formula & symmetry & system & functional & remark & result & experiment \\
\hline
magnesium metagermanate ilmenite & - & (10$\bar{1}$1) face, 12.3 Å thick film & DFT (r2SCAN) & - & theoretical E$_{g}$ (direct) 3.194 eV & bulk MgGeO3 (Pbca): optical gap = 5.68 eV (polycrystal, 295 K, diffuse reflectance) \\
Zr$_{4}$HfCN$_{4}$ & Imm2, no. 44 & - & optPBE-vdW & - & density of states within about 0.2 eV of the Fermi energy 0.322 states/eV per atom & - \\
SnAu$_{2}$Ba & R$\bar{3}$m, no. 166 & Zn-for-Au substitution, 1 out of 16 & r²SCAN+SOC & - & density of states within about 0.4 eV of the Fermi energy 0.416 states/eV per atom & - \\
Ga$_{6}$Ni$_{2}$Co & P$\bar{3}$m1, no. 164 & Au-for-Ni substitution, 1 out of 8 & hybrid DFT (HSE06) & doubtful: it includes the strain energy of another functional's geometry & substitutional energy 0.44 eV & - \\
FeLaSi$_{2}$ & Cmcm, no. 63 & (100) face, 6.2 Å thick film & PBEsol+DMFT & - & largest screened d-shell local moment in the paramagnetic phase 1.590 μB; max. instantaneous d moment 2.218 μB; mass enhancement factor 2.749 & - \\
PbTi$_{2}$Ba$_{3}$O$_{9}$ & P$\bar{3}$m1, no. 164 & neutral O-site vacancy (next to 1 Pb and 1 Ti), relative to the pure elements, supercell of 30 atoms & DFT (PBEsol) & - & formation enthalpy 1.76 eV & - \\
ordered InAs$_{0.8}$Sb$_{0.2}$ & I$\bar{4}$, no. 82 & - & MACE-MPA-0 (machine-learned potential) & - & cell volume per atom 30.9 Å^3/atom & - \\
Al$_{5}$CuCo$_{2}$Ru$_{2}$ & P4/mmm, no. 123 & (110) face, 8.4 Å thick film & r²SCAN+rVV10 & - & theoretical energy band gap 0.00 eV & - \\
GaCoY & P$\bar{6}$2m, no. 189 & (10$\bar{1}$0) face, 11.9 Å thick film & HSE12s & - & density of states within about 0.2 eV of the Fermi energy 0.594 states/eV per atom & - \\
ZrSi2O6 & C2/c & Ge substituting for Si, 1 in 8 & hybrid DFT (HSE06) & - & theoretical largest eigenvalue gap in the neighborhood of the Fermi level 6.821 eV; theoretical energy gap between occupied and unoccupied states 6.821 eV & - \\
Bi$_{2}$NiZr$_{4}$ & I4/mcm, no. 140 & (101) face, 6.9 Å thick film & hybrid DFT (HSE06) & doubtful: it includes the strain energy of another functional's geometry & surface energy γ 1.45 J/m2 & - \\
Cs2AgGaCl6 & Fm-3m & - & DFT (PBEsol) & - & theoretical energy band gap 0.72 eV & - \\
ordered Cd$_{0.5}$Hg$_{0.5}$S & I$\bar{4}$2d, no. 122 & - & hybrid DFT (HSE06) & - & cell volume per atom 25.7 Å^3/atom & - \\
ordered Mg$_{0.75}$Zn$_{0.25}$O & Imm2, no. 44 & - & HISS & - & theoretical E$_{g}$ (direct) 5.533 eV & - \\
TaWSe3Te & P3m1 & neutral Se-on-Ta antisite (next to 6 Se), 36-atom cell & rVV10 & doubtful: the cell may not be fully relaxed & density of states within about 0.4 eV of the Fermi energy 0.325 states/eV per atom & - \\
Al$_{8}$Nb$_{3}$ & C2/m, no. 12 & (100) face, 13.8 Å thick film & DFT (PBEsol) & - & theoretical energy band gap 0.00 eV & - \\
L12 titanium trialuminide & - & Cu-for-Ti substitution, 1 out of 8 & DFT (LDA) & - & density of states within about 0.4 eV of the Fermi energy 0.491 states/eV per atom & - \\
SnCo$_{3}$Nb$_{2}$ & P6$_{3}$/mmc, no. 194 & - & hybrid DFT (HSE06) & - & theoretical energy band gap 0.00 eV & - \\
BeZnTe2 & P3m1 & - & r²SCAN+rVV10 & - & formation energy from the elements -0.46 eV/atom & - \\
PdP$_{2}$S$_{6}$ & C2, no. 5 & two-dimensional crystal, 1-layer & DFT (LDA) & - & CBM depth below vacuum 5.41 eV & - \\
In$_{3}$Rh$_{2}$Ir & - & (010)-oriented slab, t$_{film}$ ≈ 13 Å, surface ∥ parent {110}_cubic & DFT (r2SCAN) & - & work function 4.67 eV & - \\
Al$_{2}$Ga$_{3}$PAs$_{4}$ & Cm, no. 8 & (010) face, 6.0 Å thick film & DFT (PBEsol) & - & CBM depth below vacuum 5.02 eV & - \\
epsilon-titanium(II) oxide & - & Ag-for-Ti substitution (3-fold site), 1 out of 18 & hybrid DFT (HSE06) & - & density of states within about 0.4 eV of the Fermi energy 0.180 states/eV per atom & - \\
platinum monoboride & - & (100)-oriented slab, ≈8 Å thick, Pt → Pd substitution at the outermost Pt sites & hybrid DFT (HSE06) & - & density of states within about 0.2 eV of the Fermi energy 0.359 states/eV per atom & - \\
SnCdNa$_{2}$S$_{4}$ & I$\bar{4}$, no. 82 & (100) face, 16.1 Å thick film & hybrid DFT (HSE06) & - & CBM depth below vacuum 3.74 eV & - \\
CuAuBa$_{2}$ & Fm$\bar{3}$m, no. 225 & - & PET-OMAD-S (machine-learned potential) & - & wavenumber of the lowest-lying optical phonon at the Brillouin zone centre (negative if imaginary) 54.71 cm^-1 & - \\
TiZr$_{2}$S$_{3}$Se$_{3}$ & - & Sn-for-Zr substitution (next to 3 S and 3 Se) in a sheet, 1 out of 6 & hybrid DFT (HSE06) & - & theoretical largest eigenvalue gap in the neighborhood of the Fermi level 0.771 eV; theoretical energy gap between occupied and unoccupied states 0.771 eV & - \\
ReWS$_{2}$Se$_{2}$ & Cm, no. 8 & two-dimensional crystal, 1-layer & DFT (LDA) & - & density of states within about 0.2 eV of the Fermi energy 0.426 states/eV per atom & - \\
AlGa$_{2}$Sb$_{3}$ & Pmm2, no. 25 & Sn-for-Ga substitution (site 2 of 3), 1 out of 8 & PBEsol+D3(BJ) & doubtful: it includes the strain energy of another functional's geometry & substitutional energy 0.80 eV & - \\
PtIr$_{2}$ & - & (010)-oriented slab, ≈12 Å thick, Ir → Rh substitution at the outermost Ir sites & DFT (r2SCAN) & - & density of states within about 0.2 eV of the Fermi energy 1.113 states/eV per atom & - \\
TaMgN$_{2}$ & I4$_{1}$/amd, no. 141 & O-for-N substitution, 1 out of 16 & DFT (r2SCAN) & - & density of states within about 0.4 eV of the Fermi energy 0.169 states/eV per atom & - \\
Sc$_{3}$Te$_{2}$S$_{2}$ & C2/m, no. 12 & (110) face, 10.7 Å thick film & r²SCAN+SOC & doubtful: it includes the strain energy of another functional's geometry & surface energy γ 0.65 J/m2 & - \\